DFT results

Task: estimate the DFT (PBE) result for a (10-10)-oriented surface of CoFe (space group R-3m) (5.7 Å slab).
Answer: net magnetization 2.2 μB per atom

Task: estimate the DFT (PBEsol) result for MnAu4 (space group I4/m).
Answer: net magnetization 0.8 μB per atom
Experimentally, it has a saturation moment per atom of 0.83 μB (Ni4Mo type, extrapolated to 0 K).

Task: estimate the BLYP result for Fe4Co (space group I4/m).
Answer: net magnetization 2.4 μB per atom

Task: estimate the DFT (PBE) result for a (100)-oriented surface of Fe$_{4}$Ni (space group C2/m) (5.7 Å slab).
Answer: net magnetization 2.3 μB per atom

Q: What does DFT-LDA give for a (110) film of Au5Ag (about 8 Å thick ({210} on the underlying cubic axes), with Ni for the outermost Au)?
A: The net magnetization is 0.1 μB per atom.

Task: estimate the LDA (VWN) result for a film with its surfaces parallel to the (001) planes of Fe (elemental iron) (t ≈ 9 Å, outermost Fe atoms replaced with Co).
Answer: net magnetization 2.2 μB per atom

Task: estimate the r2SCAN meta-GGA result for SrPbRu$_{2}$O$_{6}$ (space group I-42m).
Answer: net magnetization 0.4 μB per atom

Q: What does DFT (PBEsol) give for a film with its surfaces parallel to the (10-10) planes of ZrN (zirconium(III) nitride) (t ≈ 8 Å, outermost Zr atoms replaced with V)?
A: The net magnetization is 0.2 μB per atom.

Task: estimate the DFT (PBE) result for a (110)-oriented surface of CoRhAl$_{2}$ (space group P4/mmm) (8.3 Å slab).
Answer: net magnetization 0.1 μB per atom

Q: What does DFT (PBE) give for tetrataenite (NiFe)?
A: The net magnetization is 1.6 μB per atom.
In the lab, NiFe (alloy, Fm-3m) shows a saturation moment per atom of 1.64 μB (magnetic induction).

Task: estimate the DFT (PBEsol) result for PdNi (space group P-3m1).
Answer: net magnetization 0.5 μB per atom

Q: What does PW91 give for a (001)-oriented surface of face-centered cubic nickel (6.9 Å slab)?
A: The net magnetization is 0.7 μB per atom.

Q: What does DFT (PBEsol) give for a (11-20)-oriented surface of CoCu$_{3}$ (space group R-3m) (6.2 Å slab)?
A: The net magnetization is 0.4 μB per atom.

Task: estimate the DFT (PBE) result for a (110)-oriented surface of IrCo$_{3}$ (space group Cmc2$_{1}$) (4.4 Å slab).
Answer: net magnetization 1.7 μB per atom

Q: What does optB86b-vdW give for a freestanding sheet of CoCl$_{2}$ (cobaltous chloride)?
A: The net magnetization is 1.0 μB per atom.

Q: What does RPBE give for a (100)-oriented surface of FeCoTe2 (space group No. 44) (9.8 Å thick layer) (remark: doubtful)?
A: The net magnetization is 0.4 μB per atom.

Task: estimate the r2SCAN meta-GGA result for a (100)-oriented surface of NbCrC (space group P4/nmm) (6.2 Å slab) (remark: doubtful).
Answer: net magnetization 0.2 μB per atom

Q: What does r2SCAN meta-GGA give for a film with its surfaces parallel to the (11-20) planes of PtCu (≈10-Å-thick layer, film plane {110} in the underlying cubic frame, outermost Cu exchanged for Ni)?
A: The net magnetization is 0.2 μB per atom.

Q: What does DFT (PBEsol) give for a (010)-oriented surface of FeCoB$_{2}$ (space group Pmc2$_{1}$) (11.7 Å slab)?
A: The net magnetization is 0.3 μB per atom.

Task: estimate the vdW-DF-cx result for Mn$_{2}$P$_{2}$As$_{3}$Br$_{3}$ (space group P31m).
Answer: net magnetization 0.9 μB per atom

Q: What does rev-vdW-DF2 give for a freestanding sheet of Cr$_{2}$SeTe (space group P4mm) (1-layer) (remark: doubtful)?
A: The net magnetization is 0.2 μB per atom.

Task: estimate the DFT (PBE) result for a (100)-oriented surface of VCrPt$_{4}$ (space group C2/m) (8.4 Å slab) (remark: not the ground state).
Answer: net magnetization 0.6 μB per atom

Task: estimate the DFT-LDA result for H4FeMnO4 (space group P2/m) (remark: not the ground state).
Answer: net magnetization 0.9 μB per atom

Q: What does DFT (PBEsol) give for TiCrSb2 (space group P-3m1)?
A: The net magnetization is 0.5 μB per atom.

Task: estimate the DFT (PBE) result for SrCaZrRuO6 (space group I-4).
Answer: net magnetization 0.2 μB per atom

Q: What does r2SCAN meta-GGA give for a (0001)-oriented surface of Fe$_{2}$O$_{3}$ (diiron trioxide) (space group R-3c) (4.4 Å slab)?
A: The net magnetization is 1.2 μB per atom.

Q: What does DFT (PBE) give for a freestanding sheet of ScFeCl$_{6}$?
A: The net magnetization is 0.6 μB per atom.

Q: What does PBE+D3(BJ) give for a freestanding sheet of NiCrO$_{4}$ (nickel(II) chromate) (space group C2/m) (1-layer)?
A: The net magnetization is 0.3 μB per atom.

Q: What does optB88-vdW give for a freestanding sheet of MnBi$_{2}$Te$_{4}$ (space group R-3m) (2 layers thick)?
A: The net magnetization is 0.7 μB per atom.

Task: estimate the rev-vdW-DF2 result for HfNbTi$_{2}$O$_{8}$ (space group P422) (remark: doubtful: a missing or small moment may come from starting with too little spin, or none).
Answer: net magnetization 0.0 μB per atom

Q: What does r2SCAN meta-GGA give for HfTiV$_{2}$O$_{8}$ (space group Pm)?
A: The net magnetization is 0.2 μB per atom.

Task: estimate the DFT (PBE) result for LaGd$_{3}$Pt$_{4}$Bi$_{4}$ (space group P-43m).
Answer: net magnetization 1.7 μB per atom